{"compound": "BSF", "space_group": "No. 11", "system": "Se_S, 1-in-16 replacement", "method": "rVV10", "substitution energy [eV]": 0.81}
{"compound": "ordered CdS0.25Te0.75", "space_group": "No. 25", "system": "Sb_Te (site 2 of 2), 1-in-12 replacement", "method": "TM", "calculated largest spacing between adjacent energy levels near the Fermi level [eV]": 0.533, "calculated energy separation between the highest filled and lowest empty states [eV]": 0.000}
{"compound": "ordered CdSe0.2Te0.8(100)", "space_group": "No. 44", "system": "9.1 Å thick layer", "method": "HISS", "calculated E_gap [eV]": 2.48, "measured": "bulk CdSe0.2Te0.8 (alloy, F-43m): band gap 1.43 eV (photoluminescence)"}
{"compound": "Mg2IrSi2", "space_group": "P4/mbm", "system": "(100) surface, 9.3 Å film", "method": "HSE06", "remark": "doubtful: it includes the strain energy of another functional's geometry", "surface formation energy [J/m^2]": 1.74}
{"compound": "Ta-Nb compound Ta6Nb", "space_group": "No. 12", "system": "(100) facet, 15.4 Å thick layer", "method": "HSE06", "remark": "doubtful: it includes the strain energy of another functional's geometry", "surface formation energy [J/m^2]": 2.72}
{"compound": "Co3CuAl2", "space_group": "P4mm", "method": "PET-OMat-S (machine-learned potential)", "bulk modulus B_0 [GPa]": 160}
{"compound": "Ca4GaP", "space_group": "P4/mmm", "method": "HSE12", "density of states within about 0.4 eV of the Fermi energy [states/eV per atom]": 0.251, "Voigt–Reuss–Hill shear modulus [GPa]": 23.34, "E_Hill [GPa]": 57.51, "second-order elastic constant C11 [GPa]": 67.14, "second-order elastic constant C12 [GPa]": 32.53, "second-order elastic constant C13 [GPa]": 9.86}
{"compound": "Ti-Pd-Sn compound Ti6PdSn", "space_group": "No. 200", "system": "Sn_Ti^0, 32-site supercell, all Δμ = 0 relative to the elemental phases", "method": "PBEsol", "E_f [eV]": 0.11}
{"compound": "ScSb3Se4Te2", "space_group": "Pm", "system": "sheet, 1 layer", "method": "LDA", "remark": "doubtful", "EA [eV]": 4.08}
{"compound": "barium copper phosphide Ba2Cu6P3", "space_group": "No. 189", "system": "La_Ba, 1-in-6 replacement", "method": "mBEEF", "density of states within about 0.4 eV of the Fermi energy [states/eV per atom]": 0.218}
{"compound": "Au-Ag compound Au6Ag", "space_group": "No. 123", "system": "Zn_Ag, 1-in-4 replacement", "method": "r²SCAN+rVV10", "density of states within about 0.4 eV of the Fermi energy [states/eV per atom]": 0.241}
{"compound": "Ba2AgIn7", "space_group": "C222", "system": "Sn substituting for In (site 1 of 5), 1 in 21", "method": "HSE06", "density of states within about 0.4 eV of the Fermi energy [states/eV per atom]": 0.302}
{"compound": "Sc-Zr compound Sc3Zr", "space_group": "No. 187", "system": "(11-20) facet, 9.8 Å thick layer", "method": "HISS", "vacuum work function [eV]": 3.26}
{"compound": "yttrium silicide YSi3", "space_group": "No. 139", "system": "Mo_Y (site 2 of 2), with 25% molybdenum", "method": "MS-B86bl", "density of states within about 0.4 eV of the Fermi energy [states/eV per atom]": 0.384}
{"compound": "rubidium thallium sulfide RbTlS", "space_group": "No. 156", "system": "(11-20) facet, 10.7 Å thick layer", "method": "BLYP+D3", "remark": "doubtful: it includes the strain energy of another functional's geometry", "surface formation energy [J/m^2]": 0.41}
{"compound": "lanthanum gold zinc silicide La2AuZnSi2", "space_group": "No. 187", "method": "PBEsol", "second-order elastic constant C33 [GPa]": 103.9, "second-order elastic constant C44 [GPa]": 48.85, "Poisson's ratio (Voigt–Reuss–Hill average)": 0.283, "longitudinal sound velocity v_l (polycrystalline) [km/s]": 4.496, "polycrystalline transverse sound velocity [km/s]": 2.474, "θ_D from the mean sound velocity [K]": 291.5}
{"compound": "tin hafnium molybdenum sulfide SnHf2MoS8", "space_group": "No. 12", "system": "Sn_Hf^0, 24-site supercell, all Δμ = 0 relative to the elemental phases", "method": "r²SCAN-L", "remark": "doubtful: it includes the strain energy of another functional's geometry", "E_f [eV]": 3.89}
{"compound": "lanthanum lutetium rhodium boride LaLuRh5B4", "space_group": "No. 42", "method": "MS-PBEl", "density of states within about 0.4 eV of the Fermi energy [states/eV per atom]": 0.308}
{"compound": "ordered Na0.5Li1.5MnBr2Cl2", "space_group": "No. 6", "method": "MACE-MPA-0 (machine-learned potential)", "volume per atom [Å^3/atom]": 24.0}
{"compound": "Rh-Co compound Rh3Co", "space_group": "No. 194", "system": "Rh_Co^0, supercell size: 24 atoms", "method": "HSE06", "remark": "doubtful: the run may have ended in a false, metastable or unconverged electronic or spin state", "net μ_spin per cell [μ_B]": 23.77}
{"compound": "triiron silicide(0001)", "space_group": "No. 194", "system": "6.1 Å thick layer", "method": "rVV10", "net magnetization [μB/atom]": 1.46}
{"compound": "Ti-Nb-Co-Cu compound TiNbCo8Cu2", "space_group": "No. 8", "system": "Pd_Cu (next to 12 Co, 3 Cu and 1 Nb), 1-in-6 replacement", "method": "SOGGA11", "remark": "doubtful: it includes the strain energy of another functional's geometry", "substitution energy [eV]": -0.59}
{"compound": "In3Al2NP4", "space_group": "Cm", "method": "LDA", "remark": "doubtful: it includes the strain energy of another functional's geometry", "formation enthalpy [eV/atom]": -0.38}
{"compound": "nickel zirconium germanide Ni2Zr3Ge4", "space_group": "No. 12", "system": "(010) facet, 4.0 Å thick layer", "method": "r2SCAN", "surface formation energy [J/m^2]": 1.52}
{"compound": "strontium palladium copper boride SrPd3CuB", "space_group": "No. 191", "system": "Ag_Pd, 1-in-18 replacement", "method": "PBEsol", "substitution energy [eV]": 1.17}
{"compound": "VSrO2H", "space_group": "No. 123", "system": "Ni_V, 1-in-8 replacement", "method": "r²SCAN-L", "remark": "doubtful: it includes the strain energy of another functional's geometry", "substitution energy [eV]": 2.33}
{"compound": "yttrium zirconium boride YZrB4", "space_group": "No. 191", "system": "(11-20) facet, 8.0 Å thick layer", "method": "r2SCAN", "density of states within about 0.2 eV of the Fermi energy [states/eV per atom]": 0.391}
{"compound": "TiCu2Al", "space_group": "P2/m", "system": "neutral Ti-on-Al antisite, 36-atom cell, from the pure elements", "method": "SOGGA", "remark": "doubtful: it includes the strain energy of another functional's geometry", "E_f [eV]": 0.24}
{"compound": "AgCu", "space_group": "P4/mmm", "system": "(110) surface, 8.2 Å film", "method": "PBEsol", "vacuum work function [eV]": 4.55}
{"compound": "MoW2SiC4(11-20)", "space_group": "No. 156", "system": "6.2 Å thick layer", "method": "LDA", "remark": "doubtful: it includes the strain energy of another functional's geometry", "surface formation energy [J/m^2]": 1.66}
{"compound": "francium gold chloride FrAuCl3", "space_group": "No. 139", "system": "Zn_Au (4-fold site), 1-in-8 replacement", "method": "HSEsol", "calculated largest spacing between adjacent energy levels near the Fermi level [eV]": 1.536, "calculated energy separation between the highest filled and lowest empty states [eV]": 0.000, "largest atomic spin magnetic moment [μ_B]": 0.201}
{"compound": "tungsten diarsenide", "space_group": "No. 12", "system": "Re_W, 1-in-12 replacement", "method": "HSE06", "density of states within about 0.4 eV of the Fermi energy [states/eV per atom]": 0.233}